Computed values

Q: What does GFN1-xTB (tight binding) give for Ti5C2N3 in R-3m, #166 (-1% isotropic strain within the (0001) plane)?
A: The elastic strain energy is 2.326 meV per atom and the mean in-plane normal stress in the tension-positive convention is -4.544 GPa.

Q: What does PBEsol give for WMo in Cmme, #67 (+1.5% isotropic strain within the (001) plane)?
A: The length of lattice vector a is 3.185 angstrom, the lattice parameter b is 4.510 angstrom, the c-axis length is 8.767 angstrom, the crystallographic density D_x is 14.76 g/cc, the mean nearest-neighbour (NN) spacing is 2.703 angstrom and the minimum first-shell distance around W is 2.709 angstrom.

Task: estimate the PBEsol result for alpha-Ta2C in P-3m1, #164 (+2% isotropic strain within the (0001) plane).
Answer: out-of-plane strain normal to (0001) -1.103 %

Q: What does PBEsol give for HfGeSi4N8 in I-4, #82 (ε = +1.5% along [001], all other strain components zero)?
A: The calculated direct gap E_g,dir is 2.447 eV.

Q: What does HSE06 give for Rb2CuInF6 in Fm-3m, #225?
A: The calculated energy gap is 1.60 eV.

Q: What does PBEsol give for Hf2Si3C5 in P3m1, #156 (+1% isotropic strain within the (11-20) plane)?
A: The length of lattice vector a is 3.276 angstrom, the c-axis length is 13.67 angstrom, the crystallographic density D_x is 6.604 g/cc, the mean nearest-neighbour (NN) spacing is 1.962 angstrom, the minimum first-shell distance around Si is 1.864 angstrom and the longest center-to-vertex distance in the Si coordination polyhedron is 1.990 angstrom.

Q: What does SevenNet-0 (machine-learned potential) give for Ba2CaHf3O9 in P-3m1, #164?
A: The ΔE_f is -3.37 eV/atom.

Q: What does PBE give for SrCaCu2Se4 in P4/mmm (-2.25% biaxial strain in the (100) plane, other dimensions held)?
A: The DOS near E_F (about ±0.2 eV) is 0.314 states/eV per atom, the elastic strain energy is 7.710 meV per atom and the mean in-plane normal stress in the tension-positive convention is -2.332 GPa.

Q: What does PET-OMAD-S (machine-learned potential) give for InGa2Al3N6 in Cm (+0.5% uniaxial strain along [001])?
A: The cell volume per atom is 11.6 Å³ per atom.

Task: estimate the r²SCAN+rVV10 result for WSnS3Te in P3m1, #156.
Answer: DOS near E_F (about ±0.2 eV) 0.122 states/eV per atom

Task: estimate the rSCAN result for InH2F in P4/mmm, #123 (-1.5% isotropic strain within the (001) plane).
Answer: DOS near E_F (about ±0.2 eV) 0.056 states/eV per atom

Q: What does optB88-vdW give for ZrSiC2 in R3m, #160 (remark: doubtful: it includes the strain energy of another functional's geometry)?
A: The ΔE_f is -0.08 eV/atom.

Q: What does PBE give for WGe2 in I4/mmm (at 3 GPa) (remark: without LO-TO splitting)?
A: The highest-frequency Γ mode without LO–TO splitting is 267 1/cm.

Q: What does PBE give for C-type Lu2Si2O7 (+2% isotropic strain within the (001) plane)?
A: The mean in-plane normal stress in the tension-positive convention is 4.251 GPa.

Q: What does MACE-MPA-0 (machine-learned potential) give for YSb2BN4 in Cm (at 6 GPa)?
A: The cell volume per atom is 13.1 Å³ per atom.

Task: estimate the MACE-MPA-0+D3(BJ) (machine-learned potential) result for Sb2WO6 in Aea2, #41 (-2% isotropic strain within the (001) plane) (remark: doubtful: it relaxed to a cell whose proportions differ from the given one's by over 8%).
Answer: elastic strain energy 6.383 meV per atom and mean in-plane normal stress in the tension-positive convention -3.736 GPa

Q: What does PBE+rVV10L give for MgCd2ZnO4 in P3m1, #156 (remark: doubtful: it includes the strain energy of another functional's geometry)?
A: The ΔE_f is -1.51 eV/atom.

Task: estimate the SCAN result for GeGa2Te4 in I-4m2, #119.
Answer: DOS near E_F (about ±0.2 eV) 0.544 states/eV per atom

Task: estimate the PBEsol result for a nanosheet of PbBi2Te4.
Answer: lowest q = 0 optical phonon frequency ν_opt (minus sign if imaginary) 27.19 1/cm

Task: estimate the HSE06@PBE result for W3MoSe8 in P-6m2, #187 (at 4 gigapascals).
Answer: calculated energy gap 1.00 eV

Q: What does LDA give for V2SSe2 in P-3m1, #164 (at 4 gigapascals)?
A: The DOS near E_F (about ±0.2 eV) is 0.718 states/eV per atom and the maximum atom-resolved spin moment is 0.001 μB.

Task: estimate the LDA result for LaCu in Pm-3m, #221.
Answer: cell volume per atom 22.2 Å³ per atom

Q: What does PBE give for RbKLa2Se4 in C2/m, #12?
A: The average Se-site bond length (6 nearest neighbors) is 3.249 angstrom.

Q: What does PBE+D3(BJ) give for W2SSe3 in P-6m2, #187?
A: The cell volume per atom is 19.2 Å³ per atom.

Task: estimate the revPBE result for 3C-SiC in F-43m, #216 (+1.5% isotropic strain within the (001) plane).
Answer: lowest q = 0 optical phonon frequency ν_opt (minus sign if imaginary) 746.6 1/cm

Task: estimate the MACE-MPA-0 (machine-learned potential) result for LiMg2Ga in Fm-3m, #225.
Answer: cell volume per atom 18.5 Å³ per atom
As measured, LiMg2Ga (Fm-3m) has a volume of 17.72 Å³/atom (diffraction).

Q: What does PBE+D3(BJ)-ATM give for KSrCO3F in P-6m2, #187 (ε = +4.5% along [0001], all other strain components zero)?
A: The conduction-band effective mass is 0.62 mₑ.

Task: estimate the PBE result for fcc Pt.
Answer: cell volume per atom 15.6 Å³ per atom
When it is measured, the volume is 15.08 Å³/atom (diffraction).

Q: What does PBEsol+D3 give for Sb2SSeI2 in Pmn2_1, #31 (under +5.4% shear between [100] and [001])?
A: The calculated direct gap E_g,dir is 1.381 eV.

Q: What does PBE+D3(BJ) give for Bi2S2Se in P-3m1, #164 (remark: without LO-TO splitting)?
A: The highest-frequency Γ mode without LO–TO splitting is 215 1/cm.

Q: What does PW91 give for Sr2NbSnO6 in P4/m, #83?
A: The DOS near E_F (about ±0.2 eV) is 0.329 states/eV per atom.

Task: estimate the r2SCAN result for Ag3SCl in R3, #146.
Answer: lowest q = 0 optical phonon frequency ν_opt (minus sign if imaginary) 48.04 1/cm